Calculated properties

H1 La2 N5 W2 (space group Amm2, orthorhombic)
functional: r²SCAN
net spin moment: 0.00 μ_B/atom

Sb1 Ta1 Zr1 (space group I4/mmm, tetragonal)
functional: r²SCAN
ω_p,mid/ω_p,max (principal values): 1
total solar absorptance of a smooth, flat surface: 46 %
daylight transmittance at a film thickness of 10 nm: 22 %
−ε′/ε″ (633 nm): 0.00
633 nm reflectivity: 55 %
ΔR between polarizations at 633 nm: 2 points

Gd1 Se2 Tl1 (space group R-3m, rhombohedral)
functional: r²SCAN
modulus of elasticity in shear: 24 GPa
Young modulus: 61 GPa

Au2 H1 Pd3 (space group Imm2, orthorhombic), (010) surface plane
functional: r²SCAN
workfunction: 5.29 eV

N1 Ta3 (space group P6322, hexagonal)
functional: r²SCAN
net spin moment: 0.00 μ_B/atom

Ca1 Fe3 O12 Ti4 (space group Im-3, cubic)
functional: r2SCAN+U
calculated Kane energy parameter of the lowest vertical band-to-band transition: 0.00 eV
calculated energy of the absorption threshold above the fundamental gap: 0.38 eV
birefringence (λ = 589 nm): 0.000
index of refraction n for 589 nm light: 2.91

O5 Sc2 Ti1 (space group Cmc21, orthorhombic)
functional: r2SCAN+U
Γ_4ph/Γ_total of heat-carrying phonons at room temperature (r2SCAN+U, BTE): 7.6 %

La2Zr2O7 pyrochlore
functional: r2SCANh
volume per atom: 14.3 Å3/atom
measured: volume 14.35 Å³/atom (diffraction)